First-principles data

formula; symmetry; system; theory; remark; result; experimental value
monoclinic GaP (gallium phosphide); C2/m; neutral P vacancy, -1% biaxial (11-20) strain, 36-atom supercell, Ga-rich conditions; DFT (LDA); doubtful: it includes the strain energy of another functional's geometry; formation energy 1.96 eV; -
3R-AgGaO2 (11-20); -; 9.0 Å thick film; DFT-PBEsol; -; electron affinity 4.56 eV; -
delta-Al3Ni2; -; neutral Al vacancy (11-fold site), simulation box of 30 atoms; DFT-PBE; -; "mean outward shift of the defect site's first shell of neighbours -0.039 Å; largest shift of a host atom 0.146 Å"; -
tetragonal Ba2ZrSnO6 (barium zirconium tin oxide); P4/mmm; neutral Zr self-interstitial, simulation box of 30 atoms; HSE06@PBE; -; "calculated widest gap near the Fermi level 2.964 eV; calculated gap between filled and empty levels 1.491 eV"; undoped BaZr0.5Sn0.5O3 (alloy, Pm-3m): band gap 4.2 eV (UV-vis diffuse reflectance at room temperature)